{"compound": "tetragonal TlInTe2", "space_group": "I4/mcm, #140", "system": "3 GPa", "method": "r2SCAN", "relative change in volume ΔV/V0 [%]": -9.606}
{"compound": "Ti2RuAl", "space_group": "Immm, #71", "method": "MS0", "volume per atom [Å³/atom]": 15.2}
{"compound": "Zr3CoZn2", "space_group": "P4/mmm", "method": "r2SCAN+rVV10", "remark": "not the ground state; doubtful", "volume per atom [Å³/atom]": 17.3}
{"compound": "Sc3InN4", "space_group": "I4/mmm, #139", "system": "4.5 GPa", "method": "DD-RSH-CAM", "theoretical smallest valence-to-conduction band gap at the same k-point [eV]": 1.903}
{"compound": "GaBP2", "space_group": "P3m1", "method": "PET-OMAD-S (machine-learned potential)", "polycrystalline shear modulus in the Voigt-Reuss-Hill approximation [GPa]": 66.27, "E_VRH [GPa]": 164.8, "elastic stiffness constant C11 [GPa]": 183.2, "elastic stiffness constant C12 [GPa]": 69.58, "elastic stiffness constant C13 [GPa]": 42.96, "elastic stiffness constant C33 [GPa]": 295.3}
{"compound": "WPd3", "space_group": "I4/mmm", "system": "on the lattice of NbPd3", "method": "r2SCAN", "D(E) averaged from about 0.2 eV below to about 0.2 eV above EF [states/eV per atom]": 0.655, "average band velocity magnitude at EF [10⁵ m/s]": 4.007}
{"compound": "Pd3In", "space_group": "Pm-3m", "system": "+1.6% uniaxial strain along [110], other dimensions held", "method": "r2SCAN", "lowest ω_opt(Γ) (< 0 if imaginary) [cm-1]": 111.0}
{"compound": "La2PdZn", "space_group": "Amm2, #38", "method": "PBEsol", "formation energy [eV per atom]": -0.49}
{"compound": "Ir7In", "space_group": "Fm-3m", "method": "PBEsol", "electron-phonon resistivity at 300 K [μΩ·cm]": 8.3}
{"compound": "LaCdGa2Al", "space_group": "I-4m2, #119", "method": "HSE06", "D(E) averaged from about 0.2 eV below to about 0.2 eV above EF [states/eV per atom]": 0.373}
{"compound": "LuNi4Ge", "space_group": "F-43m, #216", "method": "rMS-RPBEl", "formation energy [eV per atom]": -0.36}
{"compound": "SrPdZnAl2", "space_group": "I4mm", "method": "PBEsol", "bulk modulus [GPa]": 71}
{"compound": "bismuthinite (Bi2S3)", "space_group": "Pnma, #62", "system": "+3.6% [010]/[100] shear strain", "method": "r2SCAN+D3(BJ)", "energy relative to the unstrained structure [meV per atom]": 0.706, "shearing stress (τ) [GPa]": 0.254}
{"compound": "L12 Ni3Ge", "system": "under biaxial strain of -4.5% in the (111) plane, other dimensions fixed", "method": "r2SCAN", "theoretical E_gap [eV]": 0.00}
{"compound": "HgNi", "space_group": "Pm-3m, #221", "system": "under biaxial strain of -0.75% in the (001) plane", "measured": "unstrained HgNi (P4/mmm): volume = 13.99 Å³/atom (diffraction)", "method": "HISS", "volume per atom [Å³/atom]": 14.9}
{"compound": "Ir5GaAl4", "space_group": "P4/mmm, #123", "method": "PBEsol", "electron-phonon resistivity at 300 K [μΩ·cm]": 7.6}
{"compound": "CsRbKNaS2", "space_group": "Pmm2, #25", "method": "r2SCAN+D3(BJ)", "theoretical E_gap [eV]": 2.85}
{"compound": "CsNaCdSe2", "space_group": "I-4m2, #119", "method": "r2SCAN", "formation energy [eV per atom]": -1.16}
{"compound": "Mg2CdO3", "space_group": "P-3m1", "system": "-0.8% biaxial strain in the (10-10) plane", "method": "PBEsol", "remark": "doubtful", "phonon thermal conductivity along the c-axis at 300 K [W/m·K]": 7.665}
{"compound": "Pd3Au", "space_group": "I4/mmm, #139", "method": "HSE12", "theoretical E_gap [eV]": 0.00}
{"compound": "CdTlF6", "space_group": "P-1, #2", "method": "r2SCAN+D3(BJ)", "D(E) averaged from about 0.2 eV below to about 0.2 eV above EF [states/eV per atom]": 0.563}
{"compound": "InNbO4", "space_group": "Pnc2, #30", "system": "under biaxial strain of +2.4% in the (001) plane", "method": "PBEsol", "theoretical smallest valence-to-conduction band gap at the same k-point [eV]": 3.084}
{"compound": "Ag2TeI4", "space_group": "I4/m, #87", "method": "AM05", "bulk modulus [GPa]": 3}
{"compound": "SrLiAuGeS2Se2", "space_group": "P1", "method": "SevenNet-l3i5 (machine-learned potential)", "volume per atom [Å³/atom]": 25.1}